Relaxed structures from a DFT study of interstitial Al in CdTe (F-43m)

They can include metastable forms and reference structures, such as a clean host or a free molecule. Learned potentials proposed many of the starting structures, and made any amorphous part.

A periodic cell (AlCd27Te27, charge +2, atomic moments summing to 0.5 μB), relaxed in r2SCAN+rVV10:
55
Lattice="9.7754 0 -9.7754 0 9.7754 -9.7754 9.7754 9.7754 0" pbc="T T T"
Cd 19.462 19.371 -19.458
Te 11.462 11.32 -17.976
Te 14.752 14.696 -17.885
Te 17.849 17.814 -17.877
Cd 9.816 12.983 -16.34
Te 17.827 14.721 -14.793
Te 11.454 8.081 -14.694
Te 8.237 11.327 -14.697
Te 14.696 11.326 -14.706
Te 11.463 14.562 -14.712
Te 14.559 18.011 -14.583
Cd 19.429 13.161 -13.208
Cd 9.846 9.716 -13.057
Cd 6.606 12.98 -13.126
Cd 13.077 12.957 -13.066
Cd 9.82 16.195 -13.118
Cd 6.488 6.539 -13.017
Te 11.451 4.824 -11.464
Te 8.217 8.07 -11.451
Te 14.693 8.083 -11.468
Te 4.897 11.265 -11.525
Te 17.96 11.329 -11.47
Te 14.72 14.564 -11.457
Te 11.492 17.881 -11.498
Te 11.444 11.339 -11.45
Te 8.197 14.585 -11.449
Cd 9.798 6.45 -9.792
Cd 6.587 9.665 -9.813
Cd 13.067 9.72 -9.849
Cd 9.826 12.968 -9.82
Cd 16.349 12.992 -9.797
Cd 13.128 16.193 -9.817
Cd 3.43 13.09 -9.709
Te 8.194 4.812 -8.181
Te 4.929 8.066 -8.204
Te 11.454 8.081 -8.222
Te 8.183 11.33 -8.198
Te 14.698 11.329 -8.233
Te 11.445 14.597 -8.196
Cd 0.094 6.488 -6.571
Cd 6.564 6.46 -6.567
Cd 9.809 9.673 -6.586
Cd 6.535 12.916 -6.572
Cd 13.128 12.987 -6.6
Cd 6.506 0.037 -6.502
Cd 13.016 6.521 -6.508
Cd 3.33 9.681 -6.548
Te 4.947 4.804 -4.942
Te 8.206 8.06 -4.939
Te 11.489 11.293 -4.892
Cd 3.339 6.465 -3.347
Cd 6.553 9.679 -3.343
Al 12.995 9.768 -3.244
Cd 1.508 1.71 -1.567
Cd 6.558 6.47 -0.115
